DFT results

MgLa$_2$TiO$_6$ in C2/m, uniaxial ε_[001] = +2.4%, ε$_⊥$ = 0 by DFT (r2SCAN) -> frequency of the lowest Γ-point optical mode (negative values denote imaginary frequencies) 74.58 cm^-1, mean clamped-ion dielectric constant 4.849, static refractive index n(0) averaged over directions 2.202
L12 Pt3In in Pm-3m by r²SCAN+rVV10 -> electronic DOS in a window of about ±0.2 eV centered on the Fermi energy 0.728 states/eV per atom, average band velocity magnitude at E$_F$ 4.136 10⁵ m/s
Nb2C in P-3m1, -3.6% uniaxial strain along [0001] by optB88-vdW -> frequency of the lowest Γ-point optical mode (negative values denote imaginary frequencies) 148.9 cm^-1
monoclinic digallium trisulfide in Cc by hybrid DFT (HSE06) -> a 11.34 Å, lattice parameter b 6.498 Å, lattice parameter c 7.075 Å, ρ 3.509 g/cm3, conventional unit cell angle β 121.2 °, maximum first-shell bond length around gallium 2.338 Å [measured: a = 11.117, b = 6.404, c = 7.03 Å (powder, X-ray diffraction, on the paper's own axes), density = 3.7 g/cm³]
CdGeN$_2$ (cadmium germanium nitride) in I$\bar{4}$2d, biaxially strained by +0.8% in the (001) plane by LMBJ -> calculated smallest valence-to-conduction band gap at the same k-point 1.974 eV
TaTi$_3$C$_2$N$_2$ in P4/mmm by SevenNet-0 (machine-learned potential) -> K$_0$ 270 GPa
zinc-blende SrO in F-43m by AFQMC -> atomic volume 21.7 A^3/atom [measured: SrO (Fm-3m): volume = 14.99 Å³/atom (diffraction)]
Ge3Si5 in I-42m by DFT (r2SCAN) (remark: without LO-TO splitting) -> ω$_{max}$(Γ) 480 cm^-1
Na$_2$Fe$_2$OS$_2$ in I4/mmm by DFT-PBEsol -> calculated VBM–CBM gap 0.00 eV
KNa2BN2 in I4/mmm by MS1 -> ΔE$_f$ -0.55 eV per atom
ordered Ga$_{0.75}$Al$_{0.25}$Sb in P$\bar{4}$3m, at 2 GPa by DFT (r2SCAN) -> average κ$_L$ at 300 K 41.23 W/(m·K), lattice thermal conductivity (κ$_{xx}$ + κ$_{yy}$ + κ$_{zz}$)/3 at 300 K with one isotope per element 42.39 W/(m·K)
FeGa$_2$O$_4$ in P$\bar{3}$m1 by rVV10 -> electronic DOS in a window of about ±0.2 eV centered on the Fermi energy 0.345 states/eV per atom, spin polarization P close to the Fermi level -86.62 %, VRH shear modulus G 42.80 GPa, Hill-averaged Young's modulus 112.0 GPa, elastic tensor component C$_{11}$ 216.2 GPa, elastic tensor component C$_{12}$ 98.91 GPa
BeHgS$_2$ in R3m by DFT (LDA) -> electron band mass 0.13 m_0
Sc$_4$C$_2$SbP in P$\bar{6}$m2 by hybrid DFT (HSE06) -> atomic volume 16.9 A^3/atom
AuAgIn$_4$ in P4/mmm by DFT-PBEsol -> ΔE$_f$ -0.14 eV per atom
TaF2Cl2 in P2/c, at 4.5 GPa by vdW-DF2 -> electronic DOS in a window of about ±0.2 eV centered on the Fermi energy 0.713 states/eV per atom
rutile-type silicon(IV) oxide, uniaxial ε_[100] = -3%, ε$_⊥$ = 0 by SCAN -> strain-induced change in total energy 11.03 meV/atom, σ$_{uniaxial}$ (tensile > 0) -14.92 GPa
LaTiP2 in R-3m by PBEsol+DMFT -> calculated VBM–CBM gap 0.00 eV
CsZn4BiAs2 in P4/mmm, -1% uniaxial strain along [001] by HISS -> atomic volume 25.3 A^3/atom
CuSiAsO in R3m by SevenNet-0 (machine-learned potential) (remark: without LO-TO splitting) -> ω$_{max}$(Γ) 730 cm^-1
CdMg4S4Se in I-4m2 by DFT (LDA) -> ΔE$_f$ -1.23 eV per atom
Ba2ZrGeO6 in P4/mmm by DD-r²SCANH -> calculated smallest valence-to-conduction band gap at the same k-point 4.416 eV
YHfP$_2$ in R$\bar{3}$m by DFT (r2SCAN) -> basal-plane ρ$_e$-ph at 300 K 18.56 micro-ohm cm, phonon-induced electrical resistivity in the c direction at 300 K 18.86 micro-ohm cm, electron-phonon coupling constant λ 0.381, 300 K electron mean free path 7.895 nm
Ba2IrCu in R3m, at 0.5 GPa by DFT (r2SCAN) -> electronic DOS in a window of about ±0.2 eV centered on the Fermi energy 0.472 states/eV per atom